First-principles data

Fe₅Ru [C2/m]
functional: r2SCAN meta-GGA
volume: 12.2 Å^3/atom

TiNbRu₂ [P4/mmm]
functional: DFT (PBEsol)
volume: 14.8 Å^3/atom

CaMgSbI [R-3m]
functional: r²SCAN+D3(BJ)
volume: 33.0 Å^3/atom

FeS [P4/nmm]
functional: r²SCAN+D3(BJ)
volume: 15.7 Å^3/atom
observed: volume = 16.98 Å³/atom (diffraction)

rock-salt ZnTe
functional: AM05
volume: 23.1 Å^3/atom
observed: ZnTe (F-43m): volume = 28.08 Å³/atom (diffraction)

Ca₆PtAg [Amm2], uniaxially strained by +1.5% along [010]
functional: DFT (PBEsol)
volume: 31.1 Å^3/atom

Ga₃AsSb₂ [I-4m2]
functional: optB88-vdW
volume: 28.4 Å^3/atom

TiCu₂Al [Fm-3m], biaxial ε∥ = -1.6%, (001) plane
functional: HSE06 hybrid DFT
volume: 13.4 Å^3/atom
observed: unstrained TiCu2Al (Fm-3m): volume = 13.66 Å³/atom (diffraction)

delafossite ScCuO₂ [R-3m]
functional: HISS
volume: 12.7 Å^3/atom
observed: volume = 12.75 Å³/atom (diffraction)

Mg₃Zn₂Te₅ [I-4m2]
functional: DFT (PBEsol)
volume: 31.1 Å^3/atom

NaSbOCl₄ [C2/m]
functional: SevenNet-0+D3(BJ) (machine-learned potential)
volume: 23.9 Å^3/atom

Ti₄MoAl₃ [I4/mmm]
functional: r2SCAN meta-GGA
volume: 15.9 Å^3/atom